DFT results

cubic K3Na5S4 (space group P-43m); PET-OMAD-S (machine-learned potential); volume per atom 26.9 A^3/atom
B2 PdCu, ε_biax = -1.5% in the (110) plane; DFT (PBEsol); volume per atom 12.8 A^3/atom; vs lab value: unstrained PdCu (Pm-3m): volume = 13.34 Å³/atom (diffraction)
hafnon (hafnium silicate), at 6 GPa; DFT (PBEsol); volume per atom 10.5 A^3/atom; vs lab value: HfSiO4 (I41/amd) at ambient pressure: volume = 10.73 Å³/atom (diffraction)
Be4SeS3 (space group P-43m); PET-OMAD-S (machine-learned potential); volume per atom 14.8 A^3/atom
purple plague (AuAl2) (space group Fm-3m), -1% biaxial strain in the (001) plane; r2SCAN meta-GGA; volume per atom 18.0 A^3/atom; vs lab value: unstrained AuAl2 (Fm-3m): volume = 18.00 Å³/atom (diffraction)
cubic Cs3KI4 (space group Pm-3m); DFT (PBE); volume per atom 57.7 A^3/atom
hexagonal Ta2VN3 (space group P-6m2); DFT (PBEsol); volume per atom 9.9 A^3/atom
MgZnTe2 (space group P-4m2), -4.5% biaxial strain in the (001) plane; DFT (PBE); volume per atom 30.5 A^3/atom
hexagonal germanium monosulfide (space group P-6m2); DFT (PBEsol); volume per atom 18.9 A^3/atom; vs lab value: GeS (Pnma): volume = 20.54 Å³/atom (diffraction)
orthorhombic WVC2 (space group Pmm2); PET-MAD-S 1.6 (machine-learned potential); volume per atom 9.9 A^3/atom
B1 sodium fluoride, under uniaxial strain of +1% in the [111] direction; PBE+D3; volume per atom 12.5 A^3/atom; vs lab value: unstrained NaF (Fm-3m): volume = 12.44 Å³/atom (303 K, diffraction)
tetragonal AgAuSn (space group I4/mmm); PET-OMAD-S (machine-learned potential); volume per atom 19.7 A^3/atom
rhombohedral NaYSe2 (space group R-3m); revPBE; volume per atom 26.9 A^3/atom
B2 AuLu; MS2; volume per atom 21.0 A^3/atom; vs lab value: volume = 21.35 Å³/atom (diffraction)
rhombohedral CdHgSe2 (space group R3m); r2SCAN meta-GGA; volume per atom 29.3 A^3/atom
CsCl-type ruthenium monosilicide, under uniaxial strain of -1.5% in the [110] direction; PET-OMAD-S (machine-learned potential); volume per atom 12.2 A^3/atom
hexagonal BaAgAs (space group P63/mmc); DFT-LDA; volume per atom 25.9 A^3/atom; vs lab value: volume = 27.32 Å³/atom (diffraction)
O3-NaCoO2 (space group R-3m), at 5 GPa; PET-OMAD-S (machine-learned potential); volume per atom 9.0 A^3/atom
tetragonal Cu2AlInTe4 (space group I-4); PET-OMAD-S (machine-learned potential); volume per atom 28.3 A^3/atom
cadmium telluride, ε_biax = +1% in the (001) plane; Stillinger-Weber (force field); volume per atom 34.8 A^3/atom; vs lab value: unstrained CdTe (F-43m): volume = 34.01 Å³/atom (diffraction)
PtCu3 (space group Pm-3m); SevenNet-l3i5 (machine-learned potential); volume per atom 12.9 A^3/atom
silver, ε_biax = +1.5% in the (001) plane; DFT (PBEsol) (remark: doubtful: the k-mesh, or the interpolation on it, may be too coarse); volume per atom 16.7 A^3/atom; vs lab value: unstrained Ag (Fm-3m): volume = 17.06 Å³/atom (diffraction)
cubic titanium carbide; DFT (PBE); volume per atom 10.1 A^3/atom; vs lab value: volume = 10.13 Å³/atom (diffraction)
3R-LaCuO2; SevenNet-l3i5 (machine-learned potential); volume per atom 18.3 A^3/atom; vs lab value: volume = 18.10 Å³/atom (diffraction)
tetragonal CaRh2Ge2 (space group I4/mmm); PET-OMAD-S (machine-learned potential); volume per atom 17.5 A^3/atom
orthorhombic WMoCSi (space group Pmm2); r2SCAN meta-GGA; volume per atom 12.9 A^3/atom
hexagonal Au2BiSn (space group P-6m2); r2SCAN meta-GGA; volume per atom 24.5 A^3/atom
cubic vanadium (space group Im-3m); DFT (PBEsol); volume per atom 12.9 A^3/atom; vs lab value: volume = 13.86 Å³/atom (diffraction)
TiAl3-type TaGa3, ε_biax = +1.2% in the (001) plane; PET-MAD-S 1.6 (machine-learned potential); volume per atom 15.7 A^3/atom; vs lab value: unstrained TaGa3 (I4/mmm): volume = 16.05 Å³/atom (diffraction)
zinc-blende cadmium sulfide; DFT (PBE); volume per atom 26.0 A^3/atom; vs lab value: volume = 24.81 Å³/atom (diffraction)
orthorhombic barium monosilicide (space group Cmcm); r2SCAN meta-GGA; volume per atom 31.6 A^3/atom; vs lab value: volume = 30.97 Å³/atom (diffraction)
hexagonal SrCdSi (space group P-6m2); DFT (PBEsol); volume per atom 26.1 A^3/atom